First-principles data

The (110) facet of tetragonal ReCo₈ (I4/mmm) was studied in DFT-r2SCAN, where its work function equals 4.39 eV.
Within DFT-PBEsol, the (312̄) facet of monoclinic NaTi₂Ta₂N₅ (C2/m) is found to have a work function of 2.65 eV.
Within DFT-r2SCAN, the (211) facet of tetragonal Mo₂ZnSi₂ (P4/mbm) is found to have a work function of 4.69 eV.
Within r2SCAN+rVV10, the (112) surface of LiPt2Al (I4/mmm) is found to have a work function of 4.51 eV.
The (101̄2) facet of hexagonal BaPt (P6₃/mmc) was studied in r2SCAN+rVV10, where its work function equals 2.51 eV.
Within DFT-r2SCAN, the (111) surface of RhIrP (P42/mmc) is found to have a work function of 4.81 eV.
The (111̄) facet of monoclinic BaCuN (C2/c) was studied in r2SCAN+rVV10, where its work function equals 1.93 eV.
Within DFT-PBEsol, the (101) facet of tetragonal AcCuSb₂ (I4/mmm) is found to have a work function of 4.16 eV.
Within DFT-r2SCAN, the (101̄0) facet of hexagonal Mg₃Pt₅B (P6̄2m) is found to have a work function of 4.39 eV.
The (310) surface of NbIn4 (Im-3m) was studied in DFT-r2SCAN, where its work function equals 3.67 eV.
Within DFT-r2SCAN, the (0001) facet of rhombohedral ScSnO₂ (R3̄m) is found to have a work function of 2.98 eV.
The (210) surface of Fe2Ga (Pnma) was studied in DFT-r2SCAN, where its work function equals 4.64 eV.
Within DFT-r2SCAN, the (110) facet of monoclinic Sc₅Rh₂ (C2/c) is found to have a work function of 3.33 eV.
Within DFT-r2SCAN, the (101̄0) facet of MAX-phase Nb₂GaC is found to have a work function of 4.07 eV.
Within DFT-r2SCAN, the (112̄0) facet of hexagonal Zr₂CuN (P6₃/mmc) is found to have a work function of 3.11 eV.
Within DFT-r2SCAN, the (001) facet of monoclinic WNiP₆ (C2/m) is found to have a work function of 4.97 eV.
Within r2SCAN+rVV10, the (100) facet of monoclinic NiRhBi₄ (P2₁/c) (NSP calculation) is found to have a work function of 4.11 eV.
Within DFT-r2SCAN, the (101̄0) facet of rhombohedral Sr₂Pd₂Au₁₅ (R3̄m) is found to have a work function of 4.50 eV.
The (100) surface of Cu3P (I-43d) was studied in DFT-r2SCAN, where its work function equals 5.01 eV. In the lab, Cu3P (P63cm) shows a work function of 5.2 eV (photoelectron yield spectroscopy).
Within DFT-r2SCAN, the (112) facet of tetragonal LuRh₂B₂ (I4/mmm) is found to have a work function of 4.23 eV.
The (001) surface of GaZr4P2Te4 (P2/m) was studied in DFT-r2SCAN, where its work function equals 5.28 eV.
The (213̄1) facet of hexagonal CaRh₃Ga₂ (P6/mmm) was studied in DFT-r2SCAN, where its work function equals 4.17 eV.
The (100) surface of B20 CoSi (P213) (no spin) was studied in r2SCAN+rVV10, where its work function equals 4.62 eV. In the lab, CoSi (P213) shows a work function of 4.87 eV (polycrystal).
Within DFT-r2SCAN, the (100) facet of monoclinic ScZrTe₄ (P2/m) is found to have a work function of 5.67 eV.